compound	symmetry	system	method	remark	result	experimental value
MgZn₅O₆ (magnesium zinc oxide)	Cm	-	PBE+D3	-	atomic volume 12 Å3/atom	-
rocksalt RbBr	-	-	LDA	-	heat of formation -2.2 eV/atom	formation enthalpy -389.2 kJ/mol (298 K)
Li2S	Immm	Bi substituting for S, under +3.6% of biaxial strain in the (110) plane, 1 in 8	GGA-PBEsol	-	ΔE_sub 4.6 eV	-
rocksalt CdS	-	manganese incorporated on the cadmium sublattice, 1 in 16	SevenNet-l3i5 (machine-learned potential)	-	ΔE_sub 0.0 eV	-
LaYO₃ (lanthanum yttrium oxide)	P1	neutral missing oxygen atom (site 7 of 9), 30-atom cell	GGA-PBE	-	mean radial shift ⟨Δr⟩ of the defect's first neighbours (negative if inward) 0.053 angstrom; greatest distance moved by any host atom 0.174 angstrom	-
La2Pd2Cd	P4/mbm	neutral Pd interstitial, 30-atom cell, from the pure elements	revPBE	doubtful: it includes the strain energy of another functional's geometry	formation enthalpy 0.5 eV	-
α-quartz SiO₂(0001) surface	-	5.5 Å film	LDA	-	electron affinity χ 5.1 eV	SiO2 (amorphous): electron affinity 0.9 eV (300 K, approximate)
NbSe2	-	neutral Nb vacancy in a sheet, 36-atom cell, Nb-rich	GGA-PBEsol	-	formation enthalpy 5.2 eV	-
YAuGe (yttrium gold germanide)	P6₃mc	(112̄0) slab, 6.6 Å film	r²SCAN+rVV10	doubtful: it includes the strain energy of another functional's geometry	surface energy γ 1.6 J/m²	-
TaNb₂C₃ (tantalum niobium carbide)	P3̄m1	(101̄0) slab, 8.2 Å film	GGA-PBE	-	work function 4.1 eV	-
Y2C2IBr	-	S substituting for Br in a sheet, 1 in 4	r²SCAN	doubtful: it includes the strain energy of another functional's geometry	ΔE_sub 0.6 eV	-
α-Zr(101̄0) surface	P6₃/mmc	5.5 Å film	GGA-PBEsol	-	work function 4.4 eV	Zr (P63/mmc): work function 4.05 eV (photoelectric measurement)
Zn6Te3S2Se	P-4m2	-	Stillinger-Weber (force field)	-	atomic volume 25 Å3/atom	-
RuCoGeSi	P21	(100) surface, 9.2 Å film	r²SCAN	doubtful	work function 4.4 eV	-
wurtzite ZnO	P63mc	N substituting for O, 1 in 18	SevenNet-0 (machine-learned potential)	-	ΔE_sub 4.2 eV	-
HfNbW₂C₃ (hafnium niobium tungsten carbide)	R3m	(112̄0) slab, 6.3 Å film	r²SCAN	-	computed electronic band gap 0.0 eV	-
monoclinic Na₂CO₃	-	boron incorporated on the carbon sublattice, 25% B	PW91	-	computed maximum gap around the Fermi energy 3.994 eV; computed HOMO-LUMO energy gap ΔEHL 0.000 eV	-
MgZn₂Te₃ (magnesium zinc telluride)	P4̄m2	neutral missing zinc atom (site 2 of 2), 24-atom cell, from the pure elements	GGA-PBEsol	-	formation enthalpy 2.4 eV	-
Mn₂ZnAl intermetallic	P4/mmm	(110) slab, 7.7 Å film	PET-OMat-S (machine-learned potential)	-	surface energy γ 1.7 J/m²	-
GaAl₂B₃N₃P₃	P31m	neutral aluminum antisite on the boron site (site 2 of 2), 36-atom cell	PBE+D3(BJ)	-	computed HOMO-LUMO energy gap ΔEHL 0.000 eV	-
W2Re2S7Se	Pm	-	LDA	-	density of states within about 0.4 eV of the Fermi energy 0.388 states/eV per atom	-
Co₂GeSi(100) surface	P2₁	9.1 Å film	CHGNet 0.3.0 (machine-learned potential)	-	surface energy γ 0.7 J/m²	-
4H-SnS₂	-	-	PBEsol+D3(BJ)	-	computed smallest valence-to-conduction band gap at the same k-point 1.390 eV	SnS2 (CdI2 type (C6), P-3m1): smallest direct gap 2.88 eV (direct transition, optical absorption)
rhombohedral SnCdO₃(0001) surface	-	10.0 Å film	vdW-DF-cx	-	computed smallest valence-to-conduction band gap at the same k-point 1.703 eV	bulk SnCdO3 (ilmenite, R-3): band gap 3.07 eV